Task: estimate the LDA result for TiRhCu2 [No. 139].
Answer: atomic volume 12 Å3/atom

Q: What does HSE06 give for CaPd2SiAs [No. 42]?
A: The atomic volume is 18 Å3/atom.

Task: estimate the SCAN+rVV10 result for Rb2K3AuO2Te [Pmm2].
Answer: atomic volume 31 Å3/atom

Q: What does PBEsol give for TaO [R-3m]?
A: The atomic volume is 11 Å3/atom.
Experiment gives TaO (Fm-3m) a volume of 10.81 Å³/atom (diffraction).

Q: What does rigid-ion Morse (force field) give for TiSnO4 [No. 119]?
A: The atomic volume is 12 Å3/atom.

Q: What does mBEEF give for LaCuO3 [No. 167] (uniaxially strained by +2.4% along [0001])?
A: The atomic volume is 12 Å3/atom.
As measured, unstrained LaCuO3 (R-3c) has a volume of 11.54 Å³/atom (diffraction).

Q: What does LAK give for NbWMoC3 [No. 38]?
A: The atomic volume is 11 Å3/atom.

Q: What does LDA give for Ga2AlBP4 [No. 38] (uniaxially strained by -4.5% along [010])?
A: The atomic volume is 17 Å3/atom.

Q: What does PBEsol give for Mg2TiO4 [No. 164]?
A: The atomic volume is 11 Å3/atom.

Task: estimate the r²SCAN+rVV10 result for TiWS2Te2 [No. 187].
Answer: atomic volume 22 Å3/atom

Task: estimate the PET-OMat-S (machine-learned potential) result for D019 Mn3Ge ((11-20)-plane biaxial strain: +2.4%).
Answer: atomic volume 12 Å3/atom

Q: What does LDA give for CaLaRu4P4 [No. 65]?
A: The atomic volume is 16 Å3/atom.

Task: estimate the r2SCAN result for Ba3Pd3Zn3Ga2Si [No. 8].
Answer: atomic volume 24 Å3/atom

Task: estimate the r2SCAN result for Al2Zr2Zn [I4/mmm].
Answer: atomic volume 18 Å3/atom

Task: estimate the HSE06 result for Cd3Zn4Se7 [No. 160].
Answer: atomic volume 26 Å3/atom

Q: What does HSE06 give for SnO2 [No. 61] ((001)-plane biaxial strain: +0.5%)?
A: The atomic volume is 11 Å3/atom.
Experiment gives unstrained SnO2 (P42/mnm) a volume of 11.97 Å³/atom (diffraction).

Task: estimate the r2SCAN result for Sc2Mn2NiRh3 [Fmmm].
Answer: atomic volume 15 Å3/atom

Task: estimate the HSE06+D3(BJ) result for HfZr2S2Se4 [P3m1] (+0.75% biaxial strain in the (0001) plane).
Answer: atomic volume 23 Å3/atom

Task: estimate the PBEsol result for MgV2O6 [C2/m] (at 8 GPa).
Answer: atomic volume 10 Å3/atom
As measured, MgV2O6 (C2/m) at ambient pressure has a volume of 11.28 Å³/atom (diffraction).

Q: What does r2SCAN give for Mg6SeTe5 [No. 146] ((10-10)-plane biaxial strain: +2%)?
A: The atomic volume is 33 Å3/atom.

Task: estimate the r²SCAN+D3(BJ) result for fcc Ir [Fm-3m].
Answer: atomic volume 14 Å3/atom
Measurements on it find a volume of 14.15 Å³/atom (diffraction).

Q: What does PBEsol give for B8 AlAs ((0001)-plane biaxial strain: +2.4%)?
A: The atomic volume is 19 Å3/atom.
In experiments on unstrained AlAs (F-43m), the volume is 22.67 Å³/atom (diffraction).

Task: estimate the PET-MAD-S 1.6 (machine-learned potential) result for LaPdSi [P-6m2] (-2.4% uniaxial strain along [1-100]).
Answer: atomic volume 22 Å3/atom

Q: What does r2SCAN give for Hf2N2O [No. 139] (remark: doubtful)?
A: The atomic volume is 17 Å3/atom.

Q: What does PBEsol give for ordered Ta0.5Nb0.5B2 [No. 51] (superlattice with a 2 + 2 repeat)?
A: The atomic volume is 9 Å3/atom.

Q: What does PBEsol give for BaPdSnSi2 [No. 107]?
A: The atomic volume is 22 Å3/atom.

Q: What does PBEsol give for HfS [I41md]?
A: The atomic volume is 17 Å3/atom.

Task: estimate the LDA result for Ba2Zn [Amm2].
Answer: atomic volume 39 Å3/atom

Task: estimate the HISS result for Fe5Ni [No. 123] (uniaxially strained by +3% along [001]) (remark: not the ground state; doubtful: the cell isn't fully relaxed).
Answer: atomic volume 13 Å3/atom

Q: What does r2SCAN give for CdPt5Sb [No. 123]?
A: The atomic volume is 17 Å3/atom.

Q: What does LDA give for TiY3N4 [No. 6]?
A: The atomic volume is 15 Å3/atom.

Task: estimate the HSE06 result for ordered Hg0.25Cd0.75S0.5Se0.5 [No. 160].
Answer: atomic volume 22 Å3/atom